Computed values

Q: What does HSE06 give for CsAuSe2 (P4/mbm, No. 127) (at 0.5 GPa)?
A: The effective mass of electrons is 0.52 m_e.

Task: estimate the PBEsol result for Zr2PtNi3Si4 (P-4m2, No. 115).
Answer: bulk elastic modulus 192 GPa

Q: What does evGW0@PBEsol give for carbon dioxide (Cmce, No. 64)?
A: The calculated direct band gap is 11.58 eV.

Q: What does MACE-MPA-0 (machine-learned potential) give for Cu4ReTe3Se (Cm)?
A: The softest optical mode frequency at q = 0 (negative if unstable) is 43.90 1/cm.

Q: What does r²SCAN give for Ca2HfTi3Ir4 (C222) (on the lattice of Ca2HfZr3Ir4)?
A: The mean NN distance is 2.786 Å and the average distance from the Ti site to its 4 nearest neighbors is 2.642 Å.

Task: estimate the HSE06 result for Cu2Sb-type MnAlGe (P4/nmm) (-0.5% uniaxial strain along [100]).
Answer: calculated band-gap energy 0.00 eV
Experimentally, unstrained MnAlGe (P4/nmm) has a band gap of 0 eV (metallic, no gap).

Task: estimate the PET-OMAD-S+D3(BJ) (machine-learned potential) result for cubic strontium titanium oxide (Pm-3m, No. 221) (+4.5% shear strain between [001] and [110]).
Answer: strain energy E_s 8.449 meV/atom and shearing stress 5.207 GPa

Task: estimate the vdW-DF-C09 result for ZnSnCl6 (P3, No. 143) (remark: doubtful: it includes the strain energy of another functional's geometry).
Answer: energy per atom referenced to the R-3 atomic arrangement 42.70 meV/atom

Q: What does r²SCAN give for Mn2CuGa (P4/mmm, No. 123) (remark: doubtful)?
A: The volume per atom is 14.0 A^3/atom.

Q: What does PBEsol give for Sr3Sc2O6 (I4/mmm)?
A: The effective mass of electrons is 1.31 m_e.

Q: What does r²SCAN+rVV10 give for C10H4F2O2S (Pnma, No. 62) (at 6 GPa) (remark: doubtful: the result may have an error that comes from the set-up or the analysis)?
A: The effective mass of electrons is 2.21 m_e.

Task: estimate the PBEsol result for UPd2Al3 (P6/mmm, No. 191) (remark: not the ground state).
Answer: density 8.625 g/cm³, mean NN distance 2.674 Å, unit-cell edge length a 5.315 Å, lattice parameter c 4.185 Å and average distance from the Pd site to its 6 nearest neighbors 2.595 Å
As measured, UPd2Al3 (P6/mmm) has a = 5.369, c = 4.19 Å (295 K, neutron powder diffraction).

Task: estimate the PBEsol result for Cd2Hg2ZnSe5 (I-4m2) (+2% uniaxial strain along [001]).
Answer: volume per atom 27.4 A^3/atom

Q: What does WC give for NaBiTi2O6 (C2/c)?
A: The calculated direct band gap is 3.432 eV.
In experiments on Na0.5Bi0.5TiO3 (alloy, R3c), the optical gap is 3.03 eV (ceramic, direct-gap Tauc extrapolation, UV-visible Tauc plot).

Task: estimate the r²SCAN+D4 result for Al6P3AsSb2 (P3m1).
Answer: volume per atom 23.5 A^3/atom

Task: estimate the HSE12s result for TaAu6Sb (P4/mmm).
Answer: volume per atom 18.6 A^3/atom

Q: What does PET-MAD-S 1.6 (machine-learned potential) give for Sc6S2OSe6 (Imm2) (-2.4% biaxial strain in the (001) plane)?
A: The volume per atom is 31.0 A^3/atom.

Q: What does PET-OMat-S (machine-learned potential) give for Ba2SbSiAs (P21/m)?
A: The modulus of rigidity (Hill average) is 8.52 GPa, the E_VRH is 23.08 GPa, the isotropic Poisson ratio (VRH) is 0.355, the polycrystalline longitudinal elastic wave velocity v_l is 2.859 km/s, the v_t (polycrystal) is 1.356 km/s and the elastic-constant Debye temperature T_D is 137.8 K.

Q: What does r²SCAN give for CrWMn2Rh12 (I4/mmm, No. 139)?
A: The E_form is -0.23 eV atom⁻¹.

Task: estimate the PBEsol result for MgW2O6 (P-31m).
Answer: E_form -2.19 eV atom⁻¹

Q: What does AM05 give for FeAl (Pnma) (remark: doubtful: it includes the strain energy of another functional's geometry)?
A: The E_form is -0.27 eV atom⁻¹.
As measured, FeAl (Pm-3m) has a formation enthalpy of -50 kJ/mol, or -0.26 eV/atom (thermochemical measurement).

Q: What does WC give for Ca2HfBiO6 (R3)?
A: The electronic DOS in a window of about ±0.2 eV centered on the Fermi energy is 0.370 states/eV per atom.

Q: What does PBEsol give for MgPtSn (F-43m, No. 216)?
A: The electronic DOS in a window of about ±0.2 eV centered on the Fermi energy is 0.428 states/eV per atom, the ⟨v_F⟩ is 9.594 10⁵ m/s, the modulus of rigidity (Hill average) is 34.33 GPa, the E_VRH is 92.49 GPa, the c11 is 144.6 GPa and the c12 is 79.02 GPa.

Q: What does r²SCAN+D3(BJ) give for Hf4SnS9Se (P3m1, No. 156) (at 6 GPa)?
A: The effective mass of electrons is 0.51 m_e.